Calculations on the (010) facet of Ir1 Pd2 Rh1 in C2/m, No. 12 (6.8 Å thick film) with PBEsol yield a mean density of states in a window of roughly ±0.2 eV centred on EF of 1.835 states/eV per atom.
With r²SCAN+rVV10, we obtain for a Cl dopant on a S site (ClS) in ordered MgSe0.75S0.25 in Pm-3m, No. 221 (1 of 4 replaced) (remark: doubtful: it includes the strain energy of another functional's geometry) a substitution energy of 1.22 eV.
With LDA, we obtain for rhombohedral perovskite barium metatitanate an average high-frequency dielectric constant of 6.296, a static refractive index n(0) averaged over directions of 2.509 and a ne − no of -0.062. In the lab, BaTiO3 (cubic) shows a refractive index of 2.42 (single crystal, above 130 C). In the lab, BaTiO3 (tetragonal perovskite, P4mm) shows an electronic permittivity of 5.3 (single crystal, ellipsometry). In the lab, BaTiO3 (tetragonal, P4mm) shows a size of the birefringence of 0.055 (single crystal, at 589 nm, 298 K).
With PBEsol+D3(BJ), we obtain for Cu1 K1 S2 in Cmcm, No. 63 an electron effective mass m* of 0.63 mₑ.
With rev-vdW-DF2, we obtain for a vanadium dopant on a Mo site in Mo1 Nb1 Te4 in P-6m2, No. 187 (1 of 4 replaced) (remark: doubtful) a mean density of states in a window of roughly ±0.4 eV centred on EF of 0.578 states/eV per atom.
With SevenNet-l3i5+D3(BJ) (machine-learned potential), we obtain for Bi2 Se1 Te2 in R-3m, No. 166 a V/N of 31.7 Å³/atom.
Calculations on the (010) surface of In3P2As in Imm2 (6.4 Å film) with HSE06 yield a theoretical energy gap of 1.13 eV.
With PBE+D3(BJ), we obtain for a freestanding sheet of Bi1 I2 S2 Sb1 in Pmc21, No. 26 (layer count 1) an average distance from each atom to its closest neighbor of 2.751 angstrom, a vertical distance between the top and bottom atoms of 11.15 angstrom, a unit-cell parameter a of 4.116 angstrom and a cell parameter along the b axis of 8.764 angstrom.